First-principles data

r2SCAN+D3(BJ) run on Cd₃S₂Se in Immm finished: computed widest band gap in the vicinity of the Fermi level = 0.320 eV, computed gap between the highest occupied and lowest unoccupied levels = 0.320 eV
HSE06 run on orthorhombic BeSiN₂ in Pna2₁, Sb atom occupying a Be lattice site, 1 in every 8 substituted finished: computed widest band gap in the vicinity of the Fermi level = 2.274 eV, computed gap between the highest occupied and lowest unoccupied levels = 0.776 eV, net magnetic moment of the simulation cell (spin only) = 1 μ_B
RS-DDH run on Cs2InBiI6 in R-3, Sb substituting for Bi, 1 in 4 finished: computed widest band gap in the vicinity of the Fermi level = 1.580 eV, computed gap between the highest occupied and lowest unoccupied levels = 1.580 eV
HSE06 run on famatinite-type Ga₃InN₄, neutral F interstitial, 32 atoms/cell finished: computed widest band gap in the vicinity of the Fermi level = 2.117 eV, computed gap between the highest occupied and lowest unoccupied levels = 0.000 eV; vs observed: In0.25Ga0.75N (alloy, wurtzite, P63mc): band gap 2.71 eV (film, spectroscopic ellipsometry)